First-principles data

Task: estimate the HISS+SOC result for Sc2CF2 in No. 164.
Answer: average volume per atom 13.1 A^3/atom

Q: What does hybrid DFT (HSE06) give for Cu4ZnAl in C2/m (+1.5% biaxial strain in the (100) plane)?
A: The average volume per atom is 12.9 A^3/atom.

When unstrained MgO (Fm-3m) is measured, the volume is 9.44 Å³/atom (diffraction).
Q: What does DFT-PBEsol give for B1 MgO (uniaxial strain ε = +2.25% along [111])?
A: The average volume per atom is 9.5 A^3/atom.

Task: estimate the hybrid DFT (HSE06) result for NaLiCa2SbP in No. 6.
Answer: average volume per atom 27.8 A^3/atom

Q: What does HISS give for Al2B2N2SbAs in No. 8?
A: The average volume per atom is 13.1 A^3/atom.

Task: estimate the WC result for Ti3Sn in Pm-3m (-0.8% biaxial strain in the (001) plane).
Answer: average volume per atom 17.4 A^3/atom

When unstrained TiC (Fm-3m) is measured, the volume is 10.13 Å³/atom (diffraction).
Q: What does hybrid DFT (HSE06) give for rock-salt TiC in Fm-3m (-1% uniaxial strain along [111])?
A: The average volume per atom is 9.9 A^3/atom.

Task: estimate the DFT (r2SCAN) result for ZrVNi2Ge4 in P4mm.
Answer: average volume per atom 14.9 A^3/atom

Task: estimate the DFT-PBEsol result for Sc4N3 in No. 139.
Answer: average volume per atom 12.8 A^3/atom

Task: estimate the SOGGA11 result for RbMgH2F in P4/mmm.
Answer: average volume per atom 16.4 A^3/atom

Q: What does DFT-PBEsol give for Al3AsSb2 in No. 156 (external pressure of 2 GPa)?
A: The average volume per atom is 26.3 A^3/atom.

Task: estimate the DFT (LDA) result for ZrSe in No. 63.
Answer: average volume per atom 18.9 A^3/atom

Q: What does SCAN+rVV10 give for half-Heusler ScPtSb?
A: The average volume per atom is 20.8 A^3/atom.

Task: estimate the HISS+SOC result for LaGaSe2 in No. 4 (external pressure of 4 GPa).
Answer: average volume per atom 23.5 A^3/atom

Q: What does DFT-PBEsol give for Hf2N in No. 164?
A: The average volume per atom is 15.2 A^3/atom.

Q: What does HSE06+D3(BJ) give for CuAu3F8 in C2/m?
A: The average volume per atom is 14.7 A^3/atom.

Q: What does optB88-vdW give for Sr3AsP in No. 156 (remark: doubtful: it relaxed to a cell whose proportions differ from the given one's by over 8%)?
A: The average volume per atom is 32.8 A^3/atom.

Task: estimate the DFT (r2SCAN) result for WCuAl in No. 69.
Answer: average volume per atom 14.2 A^3/atom

Q: What does OFR2 give for MgZnTe2 in No. 31?
A: The average volume per atom is 30.3 A^3/atom.

Task: estimate the HISS result for CdVAlO4 in Imma.
Answer: average volume per atom 10.9 A^3/atom

Q: What does HISS give for Nb2NiSi2 in Immm?
A: The average volume per atom is 13.9 A^3/atom.

Q: What does DFT (r2SCAN) give for Sc4Ru3In in No. 123?
A: The average volume per atom is 17.6 A^3/atom.

Q: What does DFT-PBEsol give for MgRuGe2O6 in No. 12?
A: The average volume per atom is 10.9 A^3/atom.

Task: estimate the r2SCAN+SOC result for Zr3C in No. 12.
Answer: average volume per atom 19.3 A^3/atom

Q: What does vdW-DF3-opt2 give for CsNa2RhCl6 in No. 148?
A: The average volume per atom is 30.0 A^3/atom.

Q: What does DFT-PBEsol give for IrAsTe in P213?
A: The average volume per atom is 19.6 A^3/atom.

Experiment gives AgGaO2 (Pna21) a volume of 13.59 Å³/atom (293 K, diffraction).
Q: What does r2SCAN+D3(BJ) give for alpha-AgGaO2?
A: The average volume per atom is 11.8 A^3/atom.

Q: What does DFT (r2SCAN) give for Ni2SnSb in No. 187?
A: The average volume per atom is 17.0 A^3/atom.

Q: What does PET-OMat-S (machine-learned potential) give for GaAl2N3 in No. 119?
A: The average volume per atom is 11.0 A^3/atom.

As measured, Zr (Im-3m) has a volume of 23.72 Å³/atom (diffraction).
Q: What does EAM (force field) give for omega-Zr?
A: The average volume per atom is 23.4 A^3/atom.

Task: estimate the DFT (r2SCAN) result for In2SSe2 in No. 44.
Answer: average volume per atom 29.0 A^3/atom

In the lab, unstrained Ag3AuSe2 (I4132) shows a volume of 20.62 Å³/atom (diffraction).
Task: estimate the PET-MAD-S 1.6 (machine-learned potential) result for Ag3AuSe2 in No. 155 (uniaxial strain ε = -1% along [11-20]).
Answer: average volume per atom 22.4 A^3/atom